Computed values

YInN2 [I4_1/amd]
functional: PBEsol
n_∞ (orientational average): 3.062

D019 MoIr3
functional: LDA
density of electronic states g(E) within roughly 0.4 eV on either side of the Fermi level: 0.617 states/eV per atom

ordered MgS0.2Se0.8 [I4/mmm]
functional: r2SCAN
ε_s: 18.1

InAl4P2As3 [R3m]
functional: r2SCAN
m_e*: 0.34 m_e

CaAg2Sn2 [Fmmm]
functional: vdW-DF2
mean atomic volume: 27.9 Å³ per atom

C40 VSi2 [P6222], -2.4% uniaxial strain along [11-20]
functional: OFR2
density of electronic states g(E) within roughly 0.2 eV on either side of the Fermi level: 0.578 states/eV per atom
energy difference ΔE with respect to the unstrained lattice: 9.305 meV per atom
uniaxial normal stress (compression negative): -9.736 GPa

Na2CuTaS4 [I-42m]
functional: HSEsol
remark: doubtful
directionally averaged hole effective mass (harmonic mean): 1.489 m_e

HfW2N [P4/nmm]
functional: PBEsol
remark: without LO-TO splitting
top zone-centre optical mode: 587 cm^-1

AlZn2SbSO5 [P1], lattice parameters set to ScZn2SbSO5 values
functional: HSE06
calculated minimum vertical band gap: 1.736 eV

TiNbMoAl [P4mm]
functional: HSE06
heat of formation: -0.34 eV/atom

Ru3CdAl4 [Pmmm]
functional: PET-MAD-S 1.6 (machine-learned potential)
heat of formation: -0.53 eV/atom

ScAl4P5 [I-4]
functional: PBEsol
remark: without LO-TO splitting
top zone-centre optical mode: 418 cm^-1

Na4AuIBrCl [P2/m], uniaxial [001] strain of +1.6%
functional: r2SCAN
remark: without LO-TO splitting
top zone-centre optical mode: 197 cm^-1

ScAg2In4 [P4/mmm]
functional: PET-MAD-S 1.6 (machine-learned potential)
lowest zone-centre optic mode frequency (negative when imaginary): 51.24 cm^-1

InGa2AlP4 [P-42m], +1% biaxial strain in the (001) plane, other dimensions held
functional: PBEsol
remark: without LO-TO splitting
top zone-centre optical mode: 408 cm^-1

CrPt2Pd [P4/mmm]
functional: HSE06
calculated band-gap energy: 0.00 eV

Ga7P2As4Sb [R3m]
functional: HSE06
m_e*: 0.08 m_e

PdP2O6 [Pmna]
functional: HSE06
mean atomic volume: 14.2 Å³ per atom
lab value: volume = 13.41 Å³/atom (diffraction)

ordered SnS0.6Te0.4 [C2/m]
functional: r2SCAN
avg. NN distance at the Sn site (6 neighbors): 3.038 Å

wurtzite GaN [P63mc]
functional: r2SCAN
remark: without LO-TO splitting
top zone-centre optical mode: 696 cm^-1
lab value: highest zone-centre phonon = 692 cm⁻¹ (300 K, inelastic x-ray scattering)

BeZn3Te4 [I-42m], biaxially strained by +2% in the (001) plane
functional: WC
mean atomic volume: 26.7 Å³ per atom

CsVBr6 [C2/m]
functional: HSE06
heat of formation: -1.07 eV/atom

Ga2Al3N3As2 [Imm2]
functional: r2SCAN
mean atomic volume: 14.8 Å³ per atom

ordered BaTe0.25S0.75 [Pm-3m]
functional: HSE06
remark: doubtful: it includes the strain energy of another functional's geometry
ΔE_mix vs. Fm-3m BaTe and Fm-3m BaS: 76.14 meV per atom

KSmSe2 [R-3m]
functional: PBEsol
magnetic moment: 1.25 μB per atom

ZrRu2Sn [Fm-3m], -1% biaxial strain in the (001) plane
functional: HISS
mean atomic volume: 16.1 Å³ per atom

Al3AsSb2 [P3m1]
functional: PBEsol
lowest zone-centre optic mode frequency (negative when imaginary): 45.30 cm^-1

Lu4C2SbAs [P-6m2]
functional: PET-OMat-S (machine-learned potential)
heat of formation: -0.77 eV/atom

FrK2F3 [P-3m1]
functional: LAK
mean atomic volume: 21.7 Å³ per atom

Zn3S2Te [I-4m2], -1.5% uniaxial strain along [001], other dimensions held
functional: GLLB-SC
calculated band-gap energy: 2.21 eV

FeAg2Cu [P4/mmm]
functional: r2SCAN
remark: without LO-TO splitting
top zone-centre optical mode: 212 cm^-1

Pd3PtPb4 [Pm]
functional: HSE12s+SOC
density of electronic states g(E) within roughly 0.2 eV on either side of the Fermi level: 0.301 states/eV per atom